DFT results

crystal	symmetry	theory	remark	result	measured
orthorhombic Sn4Ba8S15	Pca21	DFT-PBEsol	-	lattice constant a 28.432 Å; b-axis lattice constant 8.433 Å; c 25.224 Å	-
BaMn2P2	I4/mmm	DFT-r2SCAN	-	compression modulus 56 GPa	-
trigonal Cd2SrSb2	P-3m1	revPBE	-	calculated bandgap energy 0.00 eV	-
perovskite samarium orthochromite	-	r2SCAN+D4	4f moments left out	Cr spin moment 2.33 Bohr magnetons	-
Th3P4-type La3S4	-	PBE+D3	-	net spin moment 0.00 μB/atom	-
hexagonal trisodium antimonide	P63/mmc	DFT-PBEsol	-	E_form -0.43 eV/atom	formation enthalpy -212.5 kJ/mol (solution calorimetry in 1 M HCl)
antifluorite dilithium oxide	-	DFT-HSE06	-	c33 220 GPa; c44 62.7 GPa; c66 62.7 GPa	C44 59 GPa (300 K, inelastic neutron scattering)
rock-salt calcium monosulfide	Fm-3m	PBE0	-	highest zone-center phonon frequency with LO-TO splitting 351 cm^-1; longitudinal-optical (LO) phonon frequency at the Brillouin zone center 351 cm^-1	zone-centre LO phonon 342 cm⁻¹